First-principles data

formula & space group & case & measured & method & remark & result \\
\hline
PSb2Te4 & R-3m & - & - & rev-vdW-DF2 & - & calculated band gap 0.00 eV \\
La$_{2}$O$_{3}$ & Pnma & +1% equibiaxial strain in (100) & unstrained La2O3 (Ia-3): volume = 18.62 Å³/atom (diffraction) & DFT (PBEsol) & - & volume 15.6 Å³/atom \\
CF2OS & P21/c & -0.75% biaxial strain in the (010) plane & - & r2SCAN+D3(BJ) & - & energy relative to the unstrained cell 0.124 meV/atom; mean in-plane stress, positive in tension -0.179 GPa \\
Cd$_{2}$Zn$_{3}$S$_{3}$Se$_{2}$ & R3m & +1.6% uniaxial strain parallel to [0001] & - & DFT (PBEsol) & - & mean transverse strain -0.462 % \\
Cu$_{4}$FeSi$_{2}$S$_{7}$ & C2 & - & - & HSE06 hybrid DFT & not the ground state & largest spin moment on one atom 3.524 μB \\
NaTi$_{2}$O$_{4}$ & Fd$\bar{3}$m & - & NaTi2O4 (Pnma): volume = 10.51 Å³/atom (diffraction) & vdW-DF2 & - & volume 12.2 Å³/atom \\
Ga$_{7}$As$_{4}$Sb$_{3}$ & R3 & - & - & SevenNet-l3i5 (machine-learned potential) & - & lowest optical phonon at the zone centre (negative if imaginary) 63.31 cm⁻¹ \\
SrAu$_{2}$GeS$_{2}$Se$_{2}$ & P2$_{1}$2$_{1}$2 & - & - & r2SCAN meta-GGA & - & mean electron mass 0.45 m_e \\